First-principles data

| crystal | symmetry | case | measured | theory | remark | result |
|---|---|---|---|---|---|---|
| TiRu2RhAl2 | Cmmm | +2.4% uniaxial strain along [010], other dimensions held | - | DFT-PBEsol | - | N(E) within ~0.2 eV of EF 0.422 states/eV per atom; strain energy 8.680 meV per atom; axial stress under uniaxial loading (tensile positive) 8.356 GPa |
| Pd₂B | Pnnm | (100) plane strained biaxially by -3.6% | unstrained Pd2B (Pnnm): volume = 12.47 Å³/atom (diffraction) | optB88-vdW | - | V/N 13 Å3/atom |
| Mg3Zn3S4Se2 | P3m1 | - | - | DFT-PBEsol | - | static k value 8 |
| Hf3S2Se2Te2 | P3m1 | - | - | r2SCAN+rVV10+SOC | - | formation energy from the elements -1.4 eV atom⁻¹ |
| Ti₂Pt₂GeSi | R3m | (0001) plane strained biaxially by -3% | - | DFT (r2SCAN) | - | out-of-plane strain normal to (0001) 2.437 % |
| WV₂S₅Te | Cm | - | - | PBEsol+DMFT | - | largest long-lived d-shell local moment in the paramagnetic state 0.554 μ_B; largest instantaneous d-shell magnetic moment 1.871 μ_B; quasiparticle mass renormalisation 1.422 |
| Ir₂ZnGa | P4/mmm | - | - | DFT-PBEsol | without LO-TO splitting | highest-frequency Γ mode without LO–TO splitting 251 cm⁻¹ |
| ordered Cd₀.₅Zn₀.₅Te | Pmm2 | - | - | DFT-PBEsol | - | V/N 31 Å3/atom |
| CsOsF₆ | R-3m | - | - | DFT (r2SCAN) | - | net magnetic moment μ 0.4 Bohr magnetons per atom |
| In₄NAs₃ | Amm2 | (001) plane strained biaxially by -0.75% | - | MACE-MPA-0 (machine-learned potential) | - | min. optical phonon freq. at Γ (imag. as negative) 42.58 cm⁻¹ |
| Li₄Rh₄PbSi₃ | I4mm | - | - | OFR2 | doubtful: it includes the strain energy of another functional's geometry | formation energy from the elements -0.5 eV atom⁻¹ |
| PbMgSeTe | R3m | - | - | PET-OMAD-S (machine-learned potential) | - | V/N 27 Å3/atom |
| CaPdAl6 | P4/mmm | -1.6% biaxial strain in the (001) plane | - | DFT (r2SCAN) | - | cell parameter a 4.167 Å; c lattice constant 8.755 Å; mass density 3.368 g/cc; mean distance to the closest neighbouring atom 2.634 Å; shortest Pd–neighbor distance in the first coordination shell 2.550 Å; longest center-to-vertex distance in the Pd coordination polyhedron 2.550 Å |
| TiV₂CN₂ | P-3m1 | fixed TiNb₂CN₂ cell | - | DFT-PBEsol | - | theoretical band gap Eg 0.0 eV |
| Zr3MoSi2 | Fmm2 | - | - | DFT (r2SCAN) | - | mass density 6.607 g/cc; mean distance to the closest neighbouring atom 2.692 Å; cell parameter a 5.236 Å; b lattice parameter 8.868 Å; c lattice constant 9.220 Å; average Zr-site bond length (15 nearest neighbors) 3.128 Å |
| HfNiCuIn | F-43m | - | - | rSCAN | - | V/N 15 Å3/atom |
| Rb₂Ag₂SeTe | P-6m2 | - | - | hybrid DFT (HSE06) | doubtful: it includes the strain energy of another functional's geometry | formation energy from the elements -0.8 eV atom⁻¹ |
| TiVO4 | Pnc2 | - | - | MVS | - | N(E) within ~0.4 eV of EF 0.398 states/eV per atom; spin polarization near the Fermi level 99.82 %; highest spin moment of any atom 1.017 μ_B |
| Ga5PBi3Sb | R3m | - | - | hybrid DFT (HSE06) | - | V/N 29 Å3/atom |
| TiSiO₄ | F-43m | (001) biaxial strain, ε∥ = +3%, ε⊥ = 0 | - | DFT (r2SCAN) | - | mean distance to the closest neighbouring atom 1.681 Å; shortest Ti–neighbor distance in the first coordination shell 1.839 Å; longest center-to-vertex distance in the Ti coordination polyhedron 1.839 Å |
| FeAl | Imma | (001) biaxial strain, ε∥ = +3%, ε⊥ = 0 | unstrained FeAl (Pm-3m): ordered moment = 0 μB (for Fe) | DFT-PBEsol | - | N(E) within ~0.2 eV of EF 0.757 states/eV per atom; ⟨vF⟩ 3.130 10⁵ m/s; spin polarization near the Fermi level -42.40 %; highest spin moment of any atom 1.999 μ_B; strain energy 21.42 meV per atom; ⟨σ∥⟩ (tension positive) 8.737 GPa |
| MgSn | Pm-3m | on the lattice of InSn | - | rVV10 | - | N(E) within ~0.2 eV of EF 0.516 states/eV per atom |
| CaSiPAs | I212121 | - | - | DFT-PBEsol | doubtful | static k value 24 |
| CaAgGa₂Ge | I4mm | - | - | r2SCAN+rVV10 | doubtful: it includes the strain energy of another functional's geometry | formation energy from the elements -0.4 eV atom⁻¹ |
| Mn₂OsC₆As₆ | P-31m | - | - | PBEsol+DMFT | - | largest long-lived d-shell local moment in the paramagnetic state 4.673 μ_B; largest instantaneous d-shell magnetic moment 4.712 μ_B |
| Sr5SSe4 | I4/mmm | at 4 GPa | - | rVV10 | - | theoretical band gap Eg 2.0 eV |
| CdAlSiN3 | P21 | +3% biaxial strain in the (100) plane | - | hybrid DFT (HSE06) | - | theoretical smallest direct gap 3.802 eV; strain energy 24.29 meV per atom; ⟨σ∥⟩ (tension positive) 11.25 GPa |
| InP | P6₃/mmc | under an applied pressure of 2 GPa | - | DFT (r2SCAN) | - | N(E) within ~0.2 eV of EF 0.306 states/eV per atom; ⟨vF⟩ 6.078 10⁵ m/s |
| TiPt₂O₆ | P-31m | - | - | PET-OMat-S (machine-learned potential) | without LO-TO splitting | highest-frequency Γ mode without LO–TO splitting 679 cm⁻¹ |
| AgZr₆Al | P4/mmm | - | - | hybrid DFT (HSE06) | - | N(E) within ~0.2 eV of EF 0.848 states/eV per atom; modulus of rigidity (Hill average) 43.34 GPa; Young's modulus E in the Hill approximation 113.8 GPa; C11 150.6 GPa; C12 73.05 GPa; C13 78.81 GPa |
| Tl3VSe2S2 | Fmm2 | - | - | DFT (r2SCAN) | - | mean high-frequency relative permittivity 7.679; mean long-wavelength refractive index 2.771 |
| ordered Si₀.₅Sn₀.₅ | Cm | - | - | DFT-PBEsol | - | V/N 21 Å3/atom |